{"compound": "CdSb2S4", "space_group": "C2/m", "method": "r2SCAN+D3(BJ)", "ρ_calc [g/cm³]": 4.691, "⟨d_NN⟩ [Å]": 2.539, "unit cell dimension a [Å]": 13.05, "cell length b [Å]": 3.867, "lattice constant c [Å]": 14.96, "∠(a, c) of the conventional cell [degrees]": 114.7}
{"compound": "Sn4S2SeTe", "space_group": "R3m", "method": "hybrid DFT (HSE06)", "remark": "doubtful: it includes the strain energy of another functional's geometry", "E_f [eV per atom]": -0.32}
{"compound": "Pt5Ga", "space_group": "P-62m", "method": "PET-OMat-S (machine-learned potential)", "remark": "without LO-TO splitting", "maximum zone-center phonon frequency (no LO-TO splitting) [1/cm]": 175}
{"compound": "pyrite-type zinc peroxide", "method": "DFT-PBEsol", "E_f [eV per atom]": -0.83, "observed": "formation enthalpy = -300 kJ/mol"}
{"compound": "Ti2GeC", "space_group": "R3m", "method": "HISS", "calculated E_g [eV]": 0.00, "observed": "Ti2GeC (P63/mmc): band gap = 0 eV (a metal, no gap)"}
{"compound": "Mg2Si2PSbAs2", "space_group": "C2", "method": "r2SCAN+rVV10", "hole conductivity effective mass (directional harmonic mean) [m0]": 0.270, "mixing enthalpy with respect to C2 Mg2Si2PAs3 and C2 Mg2Si2PSb3 [meV atom⁻¹]": 8.594}
{"compound": "La2Cu intermetallic", "space_group": "P-3m1", "method": "DFT-PBEsol", "E_f [eV per atom]": 0.09}
{"compound": "Mg3Sc2 intermetallic", "space_group": "R-3m", "method": "r2SCAN+SOC", "E_f [eV per atom]": 0.02}
{"compound": "NaLa2C3O9F", "space_group": "P-6m2", "method": "DFT (LDA)", "volume per atom [Å^3/atom]": 11.6}
{"compound": "monoclinic Ga2S3", "space_group": "Cc", "system": "at 8 GPa", "method": "DFT-PBEsol", "remark": "without LO-TO splitting", "maximum zone-center phonon frequency (no LO-TO splitting) [1/cm]": 421, "observed": "Ga2S3 (Cc) at ambient pressure: highest zone-centre phonon = 407 cm⁻¹ (powder, Raman scattering)"}
{"compound": "2H-MoTe2", "space_group": "P63/mmc", "system": "+1% uniaxial strain along [11-20]", "method": "r2SCAN+rVV10", "energy difference ΔE with respect to the unstrained lattice [meV atom⁻¹]": 0.854, "σ_uniaxial (tensile > 0) [GPa]": 1.130}
{"compound": "zirconium selenide (Zr2Se)", "space_group": "P63/mmc", "method": "CHGNet 0.3.0 (machine-learned potential)", "remark": "without LO-TO splitting", "maximum zone-center phonon frequency (no LO-TO splitting) [1/cm]": 210}
{"compound": "Rb2TlInO4", "space_group": "P2/m", "method": "WC", "calculated E_g (direct) [eV]": 1.393}
{"compound": "In2SnBi2 intermetallic", "space_group": "C2/m", "system": "-1% isotropic strain within the (100) plane", "method": "DFT (r2SCAN)", "average in-plane stress (tensile positive) [GPa]": -0.624}
{"compound": "magnesium indium aluminum oxide (MgInAlO4)", "space_group": "R3m", "system": "ε = +2% along [0001], all other strain components zero", "method": "MACE-MPA-0 (machine-learned potential)", "energy difference ΔE with respect to the unstrained lattice [meV atom⁻¹]": 3.610, "σ_uniaxial (tensile > 0) [GPa]": 4.931}
{"compound": "Zr2Si2TeSe", "space_group": "P4mm", "system": "+2% biaxial strain in (110), no Poisson relaxation", "method": "hybrid DFT (HSE06)", "remark": "without LO-TO splitting", "maximum zone-center phonon frequency (no LO-TO splitting) [1/cm]": 344}
{"compound": "indium(III) oxide (In2O3)", "space_group": "Pbcn", "system": "+1.5% isotropic strain within the (001) plane", "method": "DFT (r2SCAN)", "volume per atom [Å^3/atom]": 12.5, "observed": "unstrained In2O3 (R-3c): volume = 12.61 Å³/atom (diffraction)"}
{"compound": "Y6Co4NiPd intermetallic", "space_group": "I4/mmm", "system": "uniaxial strain ∥ [100]: -1.2%", "method": "DFT-PBEsol", "lowest optical phonon frequency at Γ (imaginary shown as negative) [1/cm]": 64.53}
{"compound": "Mg2ZrO4", "space_group": "Pbam", "method": "DFT-PBEsol", "electron effective mass [m0]": 1.09}
{"compound": "Ti2AlC MAX phase", "space_group": "P63/mmc", "method": "DFT-PBEsol", "volume per atom [Å^3/atom]": 13.6}
{"compound": "Cu2Sn intermetallic", "space_group": "Fm-3m", "method": "SCAN", "E_f [eV per atom]": 0.24}
{"compound": "ordered ScP0.8As0.2", "space_group": "Immm", "method": "MS0", "volume per atom [Å^3/atom]": 19.4}
{"compound": "BTe", "space_group": "R-3m", "method": "HSE06+D3(BJ)", "calculated E_g (direct) [eV]": 3.314}
{"compound": "AuAgIn3Sn intermetallic", "space_group": "Pmm2", "system": "1.5 GPa", "method": "DFT (r2SCAN)", "distance from silver to the furthest atom in its first coordination sphere [Å]": 2.857, "volumetric strain [%]": -2.200}